DFT results

When unstrained AgAsS2 (phase not stated) is measured, the band gap is 2.08 eV (295 K, indirect, polarization perpendicular to crystal axis, indirect absorption edge). At the HSE06@PBE level, AgAsS2 (R-3, rhombohedral) (+2% equibiaxial strain in (0001)) shows a calculated band gap of 1.9 eV. Experimentally, Si3N4 (P63) has a formation enthalpy of -828 kJ/mol (powder, 298.15 K, fluorine combustion calorimetry). According to DFT (LDA), willemite-II Si3N4 (I-43d, cubic) (remark: doubtful: it includes the strain energy of another functional's geometry) has a formation energy of -1.4 eV/atom. According to DFT (LDA), alpha-MoSi2 (I4/mmm, tetragonal) (at 12 GPa) has a density of states within about 0.2 eV of the Fermi level of 0.082 states/eV per atom. At the DFT-PBEsol level, a two-dimensional (2D) nanosheet of MoZrTaSe6 shows a magnetic moment of 0.0 μB/atom. At the SevenNet-0 (machine-learned potential) level, Ni2Pt2GeSi3 (Pm, monoclinic) shows a shear modulus (Hill average) of 33.94 GPa, a Young's modulus (Hill average) of 94.80 GPa, a Poisson's ratio (Hill average) of 0.397, a longitudinal speed of sound in a polycrystal of 4.508 km/s, a transverse speed of sound in a polycrystal of 1.864 km/s and an elastic Debye temperature of 259.8 K. According to PW91, LiBiCr4O8 (I-4m2) (+3.6% uniaxial strain along [100]) has a magnetic moment of 0.0 μB/atom. At the DFT-r2SCAN level, Ba2SrTi3O9 (P4/mmm, tetragonal) (uniaxial [100] strain of -4.5%, laterally clamped) (remark: doubtful) shows a hole mass (harmonic mean over directions) of 1.189 m_e and an energy relative to the unstrained cell of 30.89 meV/atom. At the CHGNet 0.3.0 (machine-learned potential) level, InCu3O2 (R-3m) (remark: without LO-TO splitting) shows a highest zone-center phonon of 490 cm-1. Experiment gives SiO2 (P3221) a band gap of 9.0 eV (quartz, approximate). At the HSEsol level, α-quartz SiO2 (P3221, trigonal) shows a calculated band gap of 7.6 eV. In the lab, NaPb (I41/acd) shows a formation enthalpy of -45.9 kJ/mol, or -0.238 eV/atom (298 K). At the optB88-vdW level, NaPb (Pm-3m) shows a formation energy of -0.2 eV/atom. According to DFT-PBEsol, gaspéite (NiCO3) (under +1.5% shear between [11-20] and [1-100]) has a magnetic moment of 0.0 μB/atom. According to DFT-PBEsol, BaSrSb4O12 (P2/m, monoclinic) (uniaxial [100] strain of +2.25%, laterally clamped) has a mean distance to the nearest neighbour of 2.084 Å, a shortest distance from Sb to its first shell of neighbours of 2.004 Å and a longest distance from Sb to its first shell of neighbours of 2.038 Å. At the DFT-PBEsol level, Nb2CN (Cmmm, orthorhombic) (atomic ordering with P4/mmm symmetry) shows a volume of 11 Å³/atom. Experimentally, HfO2 (phase not stated) has a band gap of 5.6 eV (approximate, gate dielectric). At the HSE03 level, HfO2 (P42/nmc, tetragonal) shows a calculated band gap of 6.0 eV. According to DFT-r2SCAN, K2WCl6 (Fm-3m, cubic) has a density of states within about 0.2 eV of the Fermi level of 1.159 states/eV per atom, a shear modulus (Hill average) of 8.34 GPa, a Young's modulus (Hill average) of 21.61 GPa, an elastic constant C11 of 24.70 GPa, an elastic constant C12 of 14.07 GPa and an elastic constant C44 of 11.28 GPa. According to DFT-PBEsol, TaNbN2 (P3m1, trigonal) (at 2.5 GPa) has a calculated band gap of 0.0 eV. At the PBE+D3(BJ) level, MoReS3Se (P3m1, trigonal) (+3.6% equibiaxial strain in (0001)) shows a lattice constant a of 3.286 Å, a lattice constant c of 23.83 Å, a density of 6.816 g/cm³, a mean distance to the nearest neighbour of 2.429 Å, a shortest distance from S to its first shell of neighbours of 2.380 Å and a longest distance from S to its first shell of neighbours of 2.430 Å. In experiments on PbS (rocksalt, Fm-3m), the smallest direct gap is 0.41 eV (300 K). At the DFT-HSE06 level, PbS (P63mc, hexagonal) shows a calculated smallest direct gap of 2.052 eV. According to DFT-PBEsol, Ru2PtPdSi8 (R3m, rhombohedral) (at 6 GPa) has a volume of 15 Å³/atom. At the DFT-PBEsol level, Hf2VCN2 (I4mm, tetragonal) (remark: not the ground state) shows a formation energy of -1.4 eV/atom. According to DFT-r2SCAN, MgCdZn8Se10 (P3m1, trigonal) (biaxially strained by +3% in the (10-10) plane, cell otherwise fixed) has a hole mass (harmonic mean over directions) of 0.491 m_e, an energy relative to the unstrained cell of 17.33 meV/atom and a mean in-plane stress, positive in tension of 3.816 GPa. At the PBE+D3(BJ) level, ZrMoS4 (P-6m2, hexagonal) shows a lattice constant a of 3.335 Å, a lattice constant c of 12.00 Å, a density of 4.531 g/cm³ and a mean distance to the nearest neighbour of 2.483 Å. According to PW91, zinc-blende GaSb (F-43m) has a volume of 30 Å³/atom. At the DFT-PBEsol level, NbZrO4 (P-4m2, tetragonal) (-2.4% equibiaxial strain in (001)) shows a lattice constant a of 3.473 Å, a lattice constant c of 5.131 Å, a density of 6.658 g/cm³, a mean distance to the nearest neighbour of 2.035 Å, a shortest distance from Zr to its first shell of neighbours of 2.052 Å and a longest distance from Zr to its first shell of neighbours of 2.052 Å. According to GFN1-xTB (tight binding), ZrTi4N5 (I4/m, tetragonal) (under uniaxial strain of -1.2% in the [100] direction) has a volume of 9 Å³/atom. According to revTPSS, PdPtSbNa (P3m1) has a calculated band gap of 0.0 eV. According to DFT (LDA), a two-dimensional (2D) nanosheet of TlI has an electron affinity of 2.8 eV. At the DFT-r2SCAN level, Fe5Co (P-3m1, trigonal) shows a magnetic moment of 2.5 μB/atom. At the PBE0@PBE level, Y2AlBN4 (Cm) (at 2.5 GPa) shows a calculated band gap of 3.6 eV. At the r²SCAN+rVV10 level, AlB2N3 (Fmm2, orthorhombic) (at 3 GPa) shows a volume of 9 Å³/atom. According to DFT-PBE, Ca4Ga2Mn2O11 (P4/mmm, tetragonal) (remark: not the ground state) has a formation energy of -2.2 eV/atom. According to DFT-r2SCAN, Sr2ScNbO6 (I4/m, tetragonal) (uniaxial [100] strain of +3%, laterally clamped) has a mean distance to the nearest neighbour of 2.136 Å, a shortest distance from Sr to its first shell of neighbours of 2.640 Å and a longest distance from Sr to its first shell of neighbours of 2.923 Å.